First-principles data

## cubic RbPbI3 (space group Pm-3m)
PET-OMAD-S (machine-learned potential) results
Voigt–Reuss–Hill shear modulus: 6.50 GPa
Young's modulus (Voigt–Reuss–Hill average): 17.25 GPa
C11: 42.79 GPa
C12: 3.54 GPa
C44: 2.41 GPa
polycrystalline Poisson's ratio ν (Hill average): 0.327

## TaSiC2 (space group No. 156), -0.5% biaxial strain in the (0001) plane
PBE results
volume per atom: 12.3 Å³/atom

## ScGe2SbTe5 (space group No. 156)
rVV10 results
computed lowest direct bandgap: 0.365 eV

## AgAuCu2Sn4 (space group P3m1)
WC results
density of states N(E) averaged over approximately EF ± 0.2 eV: 0.374 states/eV per atom

## Fe2PtPd (space group No. 65)
PBEsol results
ΔEf: -0.13 eV atom⁻¹

## ScCl3, 2D sheet
r²SCAN results
electron affinity χ: 4.18 eV

## bcc In
PBEsol results
volume per atom: 25.9 Å³/atom
experiment: In (I4/mmm): volume 26.02 Å³/atom (diffraction)

## alpha-GeTe (space group No. 160), -1.2% uniaxial strain along [0001]
PBEsol results
lowest ω_opt(Γ) (< 0 if imaginary): 68.65 cm⁻¹

## stishovite (SiO2) (space group No. 136), -2.4% uniaxial strain along [110]
PBEsol results
low-frequency dielectric constant: 10.2
experiment: unstrained SiO2 (amorphous): static permittivity 3.9 (298 K)

## Lu2Si2O7 (space group No. 11)
vdW-DF-cx results
remark: doubtful: it includes the strain energy of another functional's geometry
ΔEf: -3.29 eV atom⁻¹

## Hf2ZrSiO8 (space group C222)
HSE03 results
computed electronic band gap: 5.32 eV

## LaNi3Si2 (space group No. 74)
PBE results
net spin moment: 0.00 Bohr magnetons per atom